{"formula": "Mg2CdSnO4", "sg": "Pm", "case": "at a pressure of 4 GPa", "xc": "HSE06@PBE", "remark": "doubtful: the cells may differ in a second way, such as a distortion that only some of them made, so their differences needn't come from the stated change", "calculated Eg (direct) [eV]": 1.915}
{"formula": "ScInO3", "sg": "R3c", "xc": "hybrid DFT (HSE06)", "calculated Eg (direct) [eV]": 4.450}
{"formula": "Zn2AsI", "sg": "R3m", "case": "(0001) biaxial strain, ε = -1%", "xc": "WC", "calculated Eg (direct) [eV]": 0.295}
{"formula": "BaK2S2", "sg": "P-3m1", "case": "-0.5% [11-20] uniaxial strain", "xc": "r²SCAN+rVV10", "calculated Eg (direct) [eV]": 3.270}
{"formula": "Cd4SSe2Te", "sg": "P3m1", "xc": "GLLB-SC", "calculated Eg (direct) [eV]": 0.590}
{"formula": "SnGe3Se4", "sg": "Pm", "case": "-2.4% uniaxial strain along [010]", "xc": "DFT-LDA", "calculated Eg (direct) [eV]": 0.721}
{"formula": "Sc3Ti2N3O4", "sg": "I-4m2", "xc": "DFT (PBE)", "calculated Eg (direct) [eV]": 0.476}
{"formula": "silver tetraiodomercurate (Ag2HgI4)", "sg": "I-4", "case": "(001) biaxial strain, ε = -1.2%", "xc": "GFN1-xTB (tight binding)", "calculated Eg (direct) [eV]": 3.265, "lab value": "Ag2HgI4 (I-4): band gap 2.45 eV (nanostructure, diffuse reflectance)"}
{"formula": "Li6PAs", "sg": "P-6m2", "case": "(10-10) biaxial strain, ε = +3%", "xc": "HSE06@PBE", "calculated Eg (direct) [eV]": 2.308}
{"formula": "scheelite-type sodium perrhenate", "xc": "HSE06@PBE", "calculated Eg (direct) [eV]": 5.447}
{"formula": "Sn2PtS4Se2", "case": "sheet, +0.8% biaxial strain in its plane", "xc": "DFT (PBE)", "calculated Eg (direct) [eV]": 1.734}
{"formula": "CuGaI4", "sg": "I-4", "xc": "DFT (PBEsol)", "calculated Eg (direct) [eV]": 1.711}
{"formula": "BaSnO2", "sg": "P4/nmm", "xc": "DFT-LDA", "calculated Eg (direct) [eV]": 2.261}
{"formula": "β-tridymite silica", "xc": "PBE+D3(BJ)", "calculated Eg (direct) [eV]": 5.460, "lab value": "SiO2 (P42/mnm): optical gap 8.75 eV (single crystal, 290 K, optical absorption threshold)"}
{"formula": "LiH2N", "sg": "Pccn", "xc": "vdW-DF-C09", "calculated Eg (direct) [eV]": 2.992}
{"formula": "Cd8SSe7", "sg": "Pm", "xc": "HSE06@PBE", "calculated Eg (direct) [eV]": 1.568}
{"formula": "GeY2S4", "sg": "I-4m2", "case": "+2.25% uniaxial strain along [001]", "xc": "HSE06@PBE", "calculated Eg (direct) [eV]": 2.014}
{"formula": "Li8HfO6", "sg": "R-3", "case": "(0001) biaxial strain, ε = -1.5%", "xc": "HSEsol", "calculated Eg (direct) [eV]": 7.416}
{"formula": "NaMn2InTe4", "sg": "I-42m", "xc": "DFT (PBE)", "calculated Eg (direct) [eV]": 1.439}
{"formula": "Cu8O2SeS", "sg": "F-43m", "xc": "PBE+D3", "calculated Eg (direct) [eV]": 1.228}
{"formula": "BaSrZr2O6", "sg": "Amm2", "case": "+1.2% [001] uniaxial strain", "xc": "DFT (PBEsol)", "calculated Eg (direct) [eV]": 3.465}
{"formula": "Zn2SeTe", "sg": "P3m1", "case": "(11-20) biaxial strain, ε = +0.75%", "xc": "HSE06@PBE", "calculated Eg (direct) [eV]": 1.135, "lab value": "unstrained ZnSe0.5Te0.5 (alloy, F-43m): band gap 2.3 eV"}
{"formula": "KYTi2O6", "sg": "Amm2", "xc": "DFT (r2SCAN)", "calculated Eg (direct) [eV]": 3.315}
{"formula": "Sr3CaHF7", "sg": "Amm2", "xc": "revPBE+D3(BJ)", "calculated Eg (direct) [eV]": 5.503}